According to DFT (PBEsol), Ag1 Mg1 Zr1 (P4/nmm, tetragonal) has a room-temperature resistivity of 11 micro-ohm cm. According to DFT (r2SCAN), H4 La1 Y1 (P4/mmm, tetragonal) ((1,1) superlattice) has a room-temperature resistivity of 25 micro-ohm cm. At the DFT (PBEsol) level, Ag1 Ba1 In1 Pd1 (R3m, rhombohedral) shows a room-temperature resistivity of 21 micro-ohm cm. According to DFT (r2SCAN), Cu1 Pt2 Zn1 (I4̄m2, tetragonal) has a room-temperature resistivity of 14 micro-ohm cm. According to DFT (PBEsol), Cu3 Ta1 Ti2 (P2/m, monoclinic) has a room-temperature resistivity of 27 micro-ohm cm. At the DFT (PBEsol) level, V5NbC2N4 (Amm2) (on the lattice of Ta5NbC2N4) shows a room-temperature resistivity of 62 micro-ohm cm. According to DFT (PBEsol), BaSrGa4 (P6/mmm) has a room-temperature resistivity of 67 micro-ohm cm. According to DFT (r2SCAN), Ge1 Ti1 Zr1 (P6̄2m, hexagonal) has a room-temperature resistivity of 39 micro-ohm cm. According to DFT (PBEsol), Co2 Hf1 Si2 (I4/mmm, tetragonal) (-1.5% (100) biaxial strain) has a room-temperature resistivity of 13 micro-ohm cm. At the DFT (r2SCAN) level, ordered Mg₀.₅Zn₀.₅ (Cmmm, orthorhombic) shows a room-temperature resistivity of 8 micro-ohm cm. In the lab, Mg0.5Zn0.5 (phase not stated) shows a resistivity of 35.088 μΩ cm (polycrystal, 313 K, electrical conductivity, deformed sample). According to DFT (r2SCAN), Ag1 Al6 Cu1 (Cmmm, orthorhombic) has a room-temperature resistivity of 5 micro-ohm cm. At the DFT (PBEsol) level, C1 Ge1 V2 (R3m, rhombohedral) shows a room-temperature resistivity of 21 micro-ohm cm. Experiment gives C1 Ge1 V2 (P63/mmc) a resistivity of 21 μΩ cm (295 K).